First-principles data

We ran SCAN on ordered Hg0.5Zn0.5S0.5Se0.5 (#156) and found that its electron effective mass is 0.06 m_0.

We ran PET-MAD-S 1.6 (machine-learned potential) on ZrWC (#156) and found that its bulk modulus B0 is 211 GPa.

When RuPtNi2Si2Ge2 (Pm) (1 + 1 superlattice) is calculated with MACE-MPA-0 (machine-learned potential), the Debye temperature from elastic wave velocities is 363.5 K.

When ordered Ba0.5Sr0.5Cd2As2 (#164) (periodic 1/1 multilayer) is calculated with MACE-MPA-0 (machine-learned potential), the bulk modulus B0 is 49 GPa.

We ran r2SCAN+D3(BJ) on a sheet of InTe and found that its valence band maximum below the vacuum level is 5.73 eV.

When HfTiCN (#156) (periodic 3/3 multilayer) is calculated with DFT (LDA), the theoretical density is 9.936 g/cc, the mean NN distance is 2.161 angstrom, the a-axis length is 3.064 angstrom, the cell length c is 15.56 angstrom, the average bond length from N to its 6 closest atoms is 2.204 angstrom and the average bond length from C to its 6 closest atoms is 2.185 angstrom.

We ran DFT-PBEsol on Rb2Li2SeS (P21/m) (2 + 2 superlattice) and found that its formation energy is -1.21 eV atom⁻¹.

When ordered MnAlSi0.5Ge0.5 (#129) (periodic 2/2 multilayer) is calculated with DFT-PBEsol, the density of states within about 0.4 eV of the Fermi energy is 0.523 states/eV per atom, the electron spin polarization in an energy window around EF is -36.54 % and the largest single-site spin moment (m_max) is 1.904 μ_B.

We ran DFT-r2SCAN on ordered NaTa0.5Nb0.5O3 (#25) (periodic 1/1 multilayer) and found that its formation energy is -2.84 eV atom⁻¹.

When NbMoSSeTe2 (#156) (periodic 2/2 multilayer) is calculated with DFT-PBE (remark: doubtful: it includes the strain energy of another functional's geometry), the formation energy is -0.58 eV atom⁻¹.

We ran MACE-MPA-0 (machine-learned potential) on SrSe2 (#139) and found that its formation energy is -1.23 eV atom⁻¹.

When FeSeS (Pmn21) is calculated with mBJ, the harmonic average of the effective mass of holes over crystal directions is 0.809 m_0.

We ran DFT-PBE on ordered W0.5Mo0.5Se2 (#187) (remark: doubtful: it includes the strain energy of another functional's geometry) and found that its formation energy is -0.59 eV atom⁻¹.

When VMoN2 (#164) is calculated with DFT-PBE, the density of states within about 0.4 eV of the Fermi energy is 0.477 states/eV per atom.

We ran rSCAN on GaInNAs (P3m1) and found that its calculated band gap is 0.00 eV.

When ZrAlFe4 (#216) (periodic 1/1 multilayer) is calculated with DFT-PBEsol, the calculated band gap is 0.00 eV.

We ran DFT-PBEsol on a sheet of HfSTe (two layers, parallel, Te over S) and found that its calculated band gap is 0.00 eV.

We ran DFT-PBE on Ti4CoNiCu2 (#11) (periodic 2/2 multilayer) and found that its theoretical density is 6.461 g/cc, its mean NN distance is 2.544 angstrom, its a-axis length is 6.150 angstrom, its b-axis lattice constant is 3.081 angstrom, its cell length c is 11.83 angstrom and its β (conventional cell) is 90.29 °.

When ordered Mg0.25Cd0.25Zn0.5S0.75Te0.25 (#25) (periodic 1/1 multilayer) is calculated with PET-MAD-S 1.6+D3(BJ) (machine-learned potential), the bulk modulus B0 is 61 GPa.

When a sheet of NbS2 (2L, θ = 0°, S-over-hollow registry) is calculated with DFT-r2SCAN, the electron work function is 6.21 eV.

We ran DFT-PBE on Co (#225) and found that its volume is 10.9 Å³/atom. Measurements on it find a volume of 11.13 Å³/atom (291 K, diffraction).

We ran DFT (LDA) on rock salt HfN (#225) and found that its volume is 11.1 Å³/atom. In the lab, HfN (Fm-3m) shows a volume of 11.53 Å³/atom (diffraction).

When a sheet of BiSbTe3 (bilayer, one layer rotated by 180°, Te directly above Sb) is calculated with PBEsol+D3(BJ), the valence band maximum below the vacuum level is 4.86 eV.

We ran AM05 on LiTaNCl (P-6m2) and found that its volume is 13.6 Å³/atom.

When RhPt (#123) (periodic 1/1 multilayer) is calculated with TPSS, the ρ × λ parallel to the c axis is 3.203 10⁻¹⁶ Ω m².

When YGaSc4N6 (#10) (periodic 1/1 multilayer) is calculated with MACE-MPA-0 (machine-learned potential), the polycrystalline shear modulus in the Voigt-Reuss-Hill approximation is 112.4 GPa, the Hill-averaged Young's modulus is 277.5 GPa, the Voigt-Reuss-Hill Poisson ratio ν_VRH is 0.234, the polycrystalline longitudinal sound velocity is 8.097 km s⁻¹, the vt (polycrystal) is 4.769 km s⁻¹ and the Debye temperature from elastic wave velocities is 690.5 K.

When Y2ScInN4 (R-3m) (1 + 1 superlattice) is calculated with PET-MAD-S 1.6 (machine-learned potential), the formation energy is -1.53 eV atom⁻¹.

We ran DFT-PBE on ordered NiSe0.5S0.5 (#187) (periodic 3/3 multilayer) and found that its formation energy is -0.24 eV atom⁻¹.

When ordered TaSi0.75Ge0.25 (#47) is calculated with PET-MAD-S 1.6 (machine-learned potential), the formation energy is -0.17 eV atom⁻¹.

When ordered CsCdBr1.5Cl1.5 (#166) (periodic 1/1 multilayer) is calculated with PET-MAD-S 1.6 (machine-learned potential), the volume is 31.4 Å³/atom.

We ran LAK on a sheet of Bi2Se2Te (bilayer, parallel stacking, Se over Bi) and found that its E_vac − E_CBM is 4.43 eV.

We ran DFT-PBE on ordered Na0.5Li0.5Ta0.5Nb0.5O3 (#146) (periodic 1/1 multilayer) and found that its theoretical density is 5.680 g/cc, its mean NN distance is 1.984 angstrom, its a-axis length is 5.391 angstrom, its cell length c is 13.93 angstrom, its average bond length from Li to its 6 closest atoms is 2.239 angstrom and its average bond length from Na to its 6 closest atoms is 2.438 angstrom.